DFT results

Compound; Space group; Case; experiment; Theory; Remark; Result
Ag2Fe2SeTe3; #5; -; -; MACE-MPA-0 (machine-learned potential); not the ground state; minimum optical phonon frequency ω_min at the Γ point (imaginary modes negative) 38.18 cm⁻¹
Hf2CuPd; #225; -; -; HISS; -; volume per atom 17.8 Å3/atom
wurtzite BeO; -; (10-10) biaxial strain, ε = +1%; unstrained BeO (P63mc): static permittivity = 6.6 (microwave); DFT-PBEsol; -; static dielectric constant ε0 7.2
V7Re; #139; -; -; hybrid DFT (HSE06); -; calculated band-gap energy 0.00 eV
AlB7N8; #156; (0001) biaxial strain, ε = -0.5%; -; DFT-PBEsol; -; volume per atom 6.4 Å3/atom
C2HgN2; #122; at a pressure of 0.5 GPa; C2HgN2 (I-42d) at ambient pressure: volume = 20.64 Å³/atom (diffraction); rVV10; -; volume per atom 19.5 Å3/atom
hcp Zn; -; -; -; hybrid DFT (HSE06); -; electronic DOS in a window of about ±0.4 eV centered on the Fermi energy 0.190 states/eV per atom
GeInSbSe; P3m1; -; -; HSE06+D3(BJ); -; volume per atom 27.8 Å3/atom
Ti4NbWAl6; C2/m; -; -; hybrid DFT (HSE06); -; minimum optical phonon frequency ω_min at the Γ point (imaginary modes negative) 35.90 cm⁻¹
Ta2NbWSe6; #146; -; -; hybrid DFT (HSE06); -; formation enthalpy -0.53 eV atom⁻¹
B2NP; #122; ε_[100] = -2%, uniaxial; -; PET-OMAD-S (machine-learned potential); -; "directionally averaged lattice thermal conductivity κL at 300 K 212.9 W/m-K; κph(300 K) perpendicular to the c axis 226.2 W/m-K; lattice thermal conductivity κL along c at 300 K 186.3 W/m-K; κl,avg (300 K, no isotope scattering) 228.4 W/m-K"
Zr2Zn; #139; -; -; OFR2; -; "electronic DOS in a window of about ±0.2 eV centered on the Fermi energy 1.032 states/eV per atom; ⟨vF⟩ 3.217 10⁵ m/s"
HgSnSe; #156; -; -; DFT (r2SCAN); -; "stiffness matrix element C33 20.25 GPa; stiffness matrix element C44 9.12 GPa; Poisson's ratio from the Hill-averaged bulk and shear moduli 0.344; speed of sound (longitudinal, polycrystalline) 2.139 km/s; transverse elastic wave velocity in the polycrystal 1.043 km/s; Debye temperature from elastic constants 113.4 K"
Hf3ZrRh2; P4mm; -; -; PET-MAD-S 1.6 (machine-learned potential); -; volume per atom 18.9 Å3/atom
AgGaTe2; #122; (110) biaxial strain, ε = -3%; -; DFT-PBEsol; -; "energy difference ΔE with respect to the unstrained lattice 13.69 meV atom⁻¹; mean in-plane stress σ∥ (positive = tensile) -2.448 GPa"
CaRuGa2; #123; -; -; SCAN; -; calculated band-gap energy 0.00 eV